DFT results

| formula | symmetry | system | measured | theory | remark | result |
|---|---|---|---|---|---|---|
| Y2Ag2MgSn | P3m1 | - | - | PET-OMat-S (machine-learned potential) | - | average volume per atom 24.3 Å³/atom |
| intermetallic HfCo2 | Fd-3m | on the lattice of TiCo2 | - | GGA-PBEsol | - | mean nearest-neighbor separation 2.447 Å; Hf-site bond length averaged over the 16 nearest neighbours 2.743 Å |
| Hg2Zn5S6Te | R3m | - | - | GGA-PBEsol | - | a-axis lattice constant 3.948 Å; unit-cell parameter c 68.62 Å; mass density 5.636 g cm⁻³; mean nearest-neighbor separation 2.377 Å |
| Cu2BiS3 | P21/c | - | - | PET-OMat-S (machine-learned potential) | - | G_Hill 15.22 GPa; VRH-averaged elastic modulus E 41.52 GPa |
| rubidium lithium molybdenum fluoride Rb2LiMoF6 | Fm-3m | on the lattice of Cs2LiMoF6 | - | HSE06@PBE | - | calculated bandgap energy 4.29 eV |
| yttrium lutetium tantalum oxide Y5LuTa2O14 | C2/m | on the lattice of LaY5Ta2O14 | - | GGA-PBEsol | doubtful | conduction-band effective mass 1.76 mₑ |
| Pt4GeV | P-6m2 | -1.2% biaxial strain in the (0001) plane | - | MACE-MPA-0 (machine-learned potential) | - | strain energy per atom 4.682 meV atom⁻¹; mean in-plane stress σ∥ (positive = tensile) -4.087 GPa |
| ordered CdS0.5Se0.5 | P3m1 | +1.5% uniaxial strain along [0001], other dimensions held | - | HSE06 | - | calculated minimum direct band gap 1.728 eV |
| wurtzite MgSe | P63mc | - | MgSe (zinc blende, F-43m): band gap 4.05 eV (300 K) | LDA | - | calculated bandgap energy 2.55 eV |
| intermetallic MnCd | Pm-3m | - | - | r²SCAN | - | magnetization M 0.00 μB per atom |
| hafnium carbide Hf8C5 | R-3m | - | - | PET-MAD-S 1.6 (machine-learned potential) | without LO-TO splitting | maximum zone-center phonon frequency (no LO-TO splitting) 639 cm⁻¹ |
| copper antimony disulfide | P3m1 | - | CuSbS2 (Pnma): formation enthalpy -126.9 kJ/mol (powder, 298 K, EMF with a Cu+ solid electrolyte) | LDA | - | formation energy per atom -0.13 eV per atom |
| niobium molybdenum sulfide NbMo3S8 | Imm2 | - | - | GFN1-xTB (tight binding) | - | electronic density of states near the Fermi level (within about 0.4 eV) 0.309 states/eV per atom |
| thortveitite-type zinc pyrovanadate | - | -2.4% uniaxial strain along [100] | - | MACE-MPA-0+D3(BJ) (machine-learned potential) | - | strain energy per atom 1.288 meV atom⁻¹; tension-positive uniaxial stress -1.514 GPa |
| ordered W0.25Mo0.75Se2 | Pmm2 | +2.4% shear strain between [100] and [010] | - | PBE+D3(BJ) | - | reciprocal of the direction-averaged inverse hole effective mass 0.904 mₑ; strain energy per atom 0.803 meV atom⁻¹; shear component of the stress tensor 0.533 GPa |
| magnesium telluride | F-43m | - | - | PBE+D3(BJ) | - | νH 0.361; longitudinal acoustic velocity (polycrystalline average) 3.730 km/s; polycrystalline transverse sound velocity 1.740 km/s; Debye temperature from elastic wave velocities 181.9 K |
| indium aluminum oxide InAlO3 | Cm | -2.25% uniaxial strain along [001] | - | SevenNet-l3i5 (machine-learned potential) | - | average volume per atom 11.7 Å³/atom |
| NiW | Pmm2 | - | - | LDA | - | softest optical mode frequency at q = 0 (negative if unstable) 39.10 cm⁻¹ |
| Cu2MnGeS4 | Pmn21 | +3% shear strain between [001] and [100] | unstrained Cu2MnGeS4 (Pmn21): ordered moment 4.3 μB (for Mn, neutron diffraction) | GGA-PBE | - | highest spin moment of any atom 4.151 μB; strain energy per atom 1.261 meV atom⁻¹; shear component of the stress tensor 0.691 GPa |
| TiWGe2Si2 | C2 | - | - | r²SCAN | - | electronic density of states near the Fermi level (within about 0.2 eV) 0.309 states/eV per atom |
| Sn5Ge6Si3 | R3m | - | - | GGA-PBEsol | - | a-axis lattice constant 4.201 Å; unit-cell parameter c 71.97 Å; mass density 5.043 g cm⁻³; mean nearest-neighbor separation 2.513 Å; distance from tin to the closest atom in its first coordination shell 2.579 Å; longest Sn–X distance (X = first-shell neighbor) 2.826 Å |
| HfZrSn2Se8 | - | sheet, +1.5% biaxial strain in its plane | - | revPBE | doubtful | electronic density of states near the Fermi level (within about 0.2 eV) 0.184 states/eV per atom |
| cesium rubidium platinum chloride CsRbPtCl6 | F-43m | at 4 GPa | - | GGA-PBEsol | without LO-TO splitting | maximum zone-center phonon frequency (no LO-TO splitting) 354 cm⁻¹ |
| rock-salt lead(II) selenide | Fm-3m | - | longitudinal speed of sound 3220 m/s (NaCl type), transverse speed of sound 1750 m/s (300 K, ultrasonic pulse-echo), Debye temperature 138 K (cubic, single crystal) | MS2 | - | longitudinal acoustic velocity (polycrystalline average) 3.332 km/s; polycrystalline transverse sound velocity 1.891 km/s; Debye temperature from elastic wave velocities 204.4 K |
| cubic lithium bismuthide | - | -2.25% uniaxial strain along [111] | - | PBE+D3(BJ) | doubtful: the gap is so narrow that the bands may be inverted | conduction-band effective mass 0.34 mₑ |
| magnesium cadmium zinc oxide Mg3CdZn4O8 | Pm | - | - | GGA-PBE | - | conduction-band effective mass 0.23 mₑ |
| tin copper oxide Sn3CuO4 | P4mm | - | - | rVV10 | - | mass density 5.796 g cm⁻³; mean nearest-neighbor separation 2.156 Å; a-axis lattice constant 3.884 Å; unit-cell parameter c 9.185 Å; Cu-site bond length averaged over the 4 nearest neighbours 1.975 Å |
| intermetallic Cu3Ni | I4/mmm | -1% uniaxial strain along [100] | - | WC | doubtful: the average over energy may be far from the value at the Fermi level itself, and can even change the other way | electronic density of states near the Fermi level (within about 0.2 eV) 0.475 states/eV per atom |
| cesium silver lanthanum chloride Cs2AgLaCl6 | Fm-3m | - | - | GGA-PBEsol | - | mass density 3.807 g cm⁻³; mean nearest-neighbor separation 2.909 Å; a-axis lattice constant 10.82 Å; La-site bond length averaged over the 6 nearest neighbours 2.737 Å |
| In4AlP2Sb3 | R3m | - | - | r²SCAN | - | average volume per atom 30.1 Å³/atom |
| nickel manganese vanadium oxide NiMnV2O7 | C2 | - | - | SevenNet-l3i5 (machine-learned potential) | - | G_Hill 33.47 GPa; VRH-averaged elastic modulus E 90.94 GPa |
| MnS2 | Fd-3m | spins ferromagnetic | MnS2 (Pa-3): volume 18.76 Å³/atom (diffraction) | GGA-PBEsol | - | average volume per atom 17.0 Å³/atom |